First-principles data

r²SCAN run on rhombohedral ordered Ba0.5Sr0.5I0.5Cl1.5 (R3m, no. 160) (remark: doubtful: the cell and its end members may not have kept one structure) finished: alloy formation enthalpy from the R-3m parent compounds BaSrCl4 and BaSrI4 = 13.90 meV/atom
GGA-PBEsol run on orthorhombic Sr2Mg3O5 (Immm, no. 71), +1.6% uniaxial strain along [001], other dimensions held finished: energy difference ΔE with respect to the unstrained lattice = 2.295 meV/atom, stress along the uniaxial loading direction (positive for tension) = 3.504 GPa
GFN1-xTB (tight binding) run on orthorhombic Al3P2As (Imm2, no. 44) finished: bulk modulus = 69 GPa
r²SCAN run on cubic LiPd2Sn (Fm-3m, no. 225), on the lattice of ZrPd2Sn (remark: without LO-TO splitting) finished: maximum zone-center phonon frequency (no LO-TO splitting) = 268 cm-1
PET-OMAD-S (machine-learned potential) run on orthorhombic CuSi2P3 (Imm2, no. 44), -2% biaxial strain in the (100) plane finished: atomic volume = 17.3 Å³ per atom
r²SCAN run on rhombohedral Ag2InSnSb2 (R3m, no. 160) finished: DOS within ~0.2 eV of EF = 0.384 states/eV per atom, arithmetic mean of the Voigt and Reuss shear moduli = 7.65 GPa, VRH-averaged elastic modulus E = 22.04 GPa, elastic tensor component C11 = 75.22 GPa, elastic tensor component C12 = 61.73 GPa, elastic tensor component C13 = 55.37 GPa
PET-MAD-S 1.6 (machine-learned potential) run on orthorhombic ordered CsCuClI0.5Br0.5 (Amm2, no. 38), +3% uniaxial strain along [001] finished: atomic volume = 32.1 Å³ per atom
HSE06+D3 run on rhombohedral WS2 (remark: without LO-TO splitting) finished: maximum zone-center phonon frequency (no LO-TO splitting) = 457 cm-1 [experiment: WS2 (P63/mmc): highest zone-centre phonon 438.3 cm⁻¹ (powder, 300 K, infrared reflectance)]
DFT-LDA run on trigonal ZrPtS3Te (P3m1, no. 156) finished: formation energy per atom = -0.89 eV per atom
HSE run on tetragonal Rb3AuI2 (I4/mmm, no. 139) finished: formation energy per atom = -1.20 eV per atom
rVV10 run on NbS2 (R-3m), at 1.5 GPa (remark: without LO-TO splitting) finished: maximum zone-center phonon frequency (no LO-TO splitting) = 382 cm-1 [experiment: NbS2 (3-layer polytype, R3m) at ambient pressure: highest zone-centre phonon 450 cm⁻¹ (Raman spectroscopy)]
DFT-LDA run on Cu2HgIn2Se3S2 (Cm) (remark: doubtful: it includes the strain energy of another functional's geometry) finished: alloy formation enthalpy from the Cm parent compounds Cu2HgIn2S5 and Cu2HgIn2Se5 = 0.051 meV/atom
PET-OMAD-S (machine-learned potential) run on tetragonal Ta3W5 (I-4m2, no. 119) finished: atomic volume = 16.3 Å³ per atom
TASK run on tetragonal Ca2Ag2SeTeF2 (P4mm, no. 99) finished: me* = 0.40 m0
r²SCAN run on orthorhombic TiTe (Pnma, no. 62), on the lattice of ZrTe finished: DOS within ~0.4 eV of EF = 0.756 states/eV per atom, largest normal-mode wavenumber at the simulation cell's Brillouin-zone center = 211.3 cm-1
r²SCAN run on B5P2AsBi2 (C2), at 20 GPa (remark: without LO-TO splitting) finished: maximum zone-center phonon frequency (no LO-TO splitting) = 869 cm-1
PET-OMAD-S (machine-learned potential) run on trigonal VWC (P31m, no. 157) finished: arithmetic mean of the Voigt and Reuss shear moduli = 138.7 GPa, VRH-averaged elastic modulus E = 356.8 GPa, elastic tensor component C11 = 440.5 GPa, elastic tensor component C12 = 187.9 GPa, elastic tensor component C13 = 206.2 GPa, elastic tensor component C33 = 425.8 GPa
HSE run on orthorhombic ordered Rb0.6Li0.4I (Immm, no. 71) finished: theoretical E_gap = 4.44 eV
GGA-PBEsol run on tetragonal Cd5OSe4 (I-4m2, no. 119) (remark: doubtful: the gap is so narrow that the bands may be inverted) finished: harmonic average of the effective mass of holes over crystal directions = 0.091 m0
GGA-PBEsol run on tetragonal Y3Au2Ga (P4/mmm, no. 123) finished: room-temperature resistivity = 43.8 μΩ-cm
HSE run on rhombohedral ordered AlP0.6Sb0.4 (R3m, no. 160), -1.5% biaxial strain in the (10-10) plane finished: theoretical E_gap = 0.58 eV
r²SCAN run on geversite (PtSb2), -0.75% biaxial strain in the (001) plane finished: atomic volume = 22.7 Å³ per atom [experiment: unstrained PtSb2 (Pa-3): volume 22.28 Å³/atom (diffraction)]
GGA-PBEsol run on Ca2AlBiO6 (I4/m) (remark: without LO-TO splitting) finished: maximum zone-center phonon frequency (no LO-TO splitting) = 723 cm-1
DFT-LDA run on cubic SrMgAgBi (F-43m, no. 216) finished: theoretical E_gap = 0.00 eV
HLE17 run on tetragonal La2FeAlO6 (I4/m, no. 87), +3% biaxial strain in the (001) plane, other dimensions held (remark: not the ground state) finished: maximum local spin moment = 4.006 Bohr magnetons
HSE run on monoclinic Mg2BN2Br (C2/c, no. 15) finished: lattice parameter a = 9.135 Å, b-axis lattice constant = 6.600 Å, c lattice constant = 6.512 Å, calculated density = 2.996 g cm⁻³, average nearest-neighbor distance ⟨dNN⟩ = 1.809 Å, conventional unit cell angle β = 109.1 degrees [experiment: a = 9.151, b = 6.621, c = 6.476 Å (powder diffraction, on the paper's own axes); Mg2BN2Br (monoclinic): density 3.004 g/cm³ (powder, X-ray density)]
GGA-PBEsol run on Ca2LaYZn2 (Pm) (remark: doubtful: it relaxed to a cell whose proportions differ from the given one's by over 8%) finished: DOS within ~0.4 eV of EF = 0.992 states/eV per atom, largest normal-mode wavenumber at the simulation cell's Brillouin-zone center = 194.2 cm-1, alloy formation enthalpy from the I4mm parent compounds CaLaZn and CaYZn = 11.50 meV/atom
MACE-MPA-0 (machine-learned potential) run on Cr4Mg (I4/m) finished: elastic tensor component C44 = 49.06 GPa, Poisson's ratio (Voigt–Reuss–Hill average) = 0.293, longitudinal wave speed cL in a polycrystal = 5.906 km/s, vt (polycrystal) = 3.195 km/s, ΘD (elastic) = 450.7 K
DFT-LDA run on tetragonal CaIn2Te4 (I4/m, no. 87) (remark: without LO-TO splitting) finished: maximum zone-center phonon frequency (no LO-TO splitting) = 194 cm-1
SevenNet-l3i5 (machine-learned potential) run on orthorhombic Sc3In2AlN6 (Amm2, no. 38) finished: softest optical mode frequency at q = 0 (negative if unstable) = -170.8 cm-1
HLE17 run on rhombohedral Al4C3 (R-3m), +5.4% shear strain between [0001] and [11-20] finished: theoretical E_gap = 1.85 eV [experiment: unstrained Al4C3 (R-3m): band gap 2.3 eV (single crystal, optical absorption)]
TM run on tetragonal CuPN2 (I-42d, no. 122) finished: theoretical E_gap = 1.81 eV